First-principles data

Crystal  Space group  Case  Method  Remark  Result  lab value
zb-Ga0.75Sc0.25N:In with In on 2.08% of cation sites  -  stress-free, Ga35Sc12InN48 SQS supercell, one configuration  DFT (PBEsol)  not checked against measurements  lattice constant a 4.596 Å  -
cubic rocksalt (B1) GaN with 25% ytterbium substitution on the cation sublattice  -  stress-free, Ga36Yb12N48 SQS supercell, one configuration  DFT-LDA  not checked against measurements  lattice constant a 4.366 Å  -
wurtzite GaN alloyed with Sr and Zr at 12.5% and 12.5% of the cation sites, respectively  -  stress-free, Ga36Sr6Zr6N48 SQS supercell, one configuration  r2SCAN+rVV10  not checked against measurements  lattice constant a 3.335 Å; lattice constant c 5.316 Å  -
layered hexagonal GaN alloyed with Zn and Ti (16.7% and 16.7% of the cation sublattice, respectively), flat layers imposed  -  stress-free, Ga32Zn8Ti8N48 SQS supercell, one configuration  r2SCAN+rVV10  not checked against measurements  lattice constant a 3.345 Å; lattice constant c 4.608 Å  -
AlN:Er (50 cat%), layered hexagonal structure with the layers fixed flat  -  stress-free, Al24Er24N48 SQS supercell, one configuration  r2SCAN+rVV10  not checked against measurements  lattice constant a 3.618 Å; lattice constant c 4.650 Å  -
Zr3Rh5  Cmcm  b < c < a  r2SCAN meta-GGA  -  lattice constant a 8.719 Å; lattice constant b 7.006 Å; lattice constant c 8.620 Å  -
CsCl-type LuHg  Pm-3m  -  DFT (PBEsol)  -  lattice constant a 3.590 Å  a = 3.607 Å (CsCl type, 298 K)
LaPdIn2  Cmcm  axes a < c < b  r2SCAN meta-GGA  -  lattice constant a 4.678 Å; lattice constant b 10.830 Å; lattice constant c 7.533 Å  a = 4.638, b = 10.743, c = 7.464 Å (X-ray diffraction, on the paper's own axes)
cubic rocksalt (B1) ZnO with 16.7% magnesium substitution on the cation sublattice  -  stress-free, Zn40Mg8O48 SQS supercell, one configuration  r2SCAN+rVV10  not checked against measurements  lattice constant a 4.245 Å  -
wurtzite Al0.75Sc0.25N with Ti on 12.5% of the cation sites and compensating vacancies on 4.17% of the cation sites  -  stress-free, one quasi-random Al28Sc12Ti6N48 cell  DFT (PBEsol)  not checked against measurements  lattice constant a 3.321 Å; lattice constant c 4.685 Å  -
Cd-substituted wurtzite ZnO (4.17% cation-site substitution)  -  stress-free, Zn46Cd2O48 SQS supercell, one configuration  DFT (PBEsol)  not checked against measurements  lattice constant a 3.244 Å; lattice constant c 5.234 Å  -
polar o-HfO2 with 6.25% of the cations replaced by Sc and 1.56% of the O sites left vacant as compensation  -  (111) film, equibiaxial strain +3%, one SQS realization, cell contents Hf30Sc2O63  r2SCAN+rVV10  not checked against measurements  lattice constant a 5.293 Å; lattice constant b 5.080 Å; lattice constant c 5.105 Å  -